DFT (r2SCAN) run on ScCu4Al in No. 216 finished: volume = 14 Å³/atom
DFT (r2SCAN) run on Y2Fe17N3 in No. 194 finished: volume = 12 Å³/atom
DFT (r2SCAN) run on Zr3MnIr2 in P4/mmm finished: volume = 18 Å³/atom
r2SCAN+rVV10 run on RaVSeS2 in Amm2 finished: volume = 24 Å³/atom
DFT (r2SCAN) run on YGaSi in No. 109 finished: volume = 20 Å³/atom
DFT (r2SCAN) run on U2Ta3Ge4 in Pnma finished: volume = 19 Å³/atom
DFT (r2SCAN) run on Dy2FeGa8 in No. 123 finished: volume = 18 Å³/atom
r2SCAN+rVV10 run on HgPdS2 in No. 15 finished: volume = 24 Å³/atom
DFT (r2SCAN) run on Li2Au5Cd in No. 139 finished: volume = 17 Å³/atom
DFT (r2SCAN) run on ErCu3O2(SeO3)2Cl in Pmmn finished: volume = 14 Å³/atom; vs observed: volume 13.80 Å³/atom (293 K, diffraction)
r2SCAN+rVV10 run on CeCBr in No. 12 finished: volume = 24 Å³/atom
DFT (r2SCAN) run on Zr4SiAs in P4/mcc finished: volume = 20 Å³/atom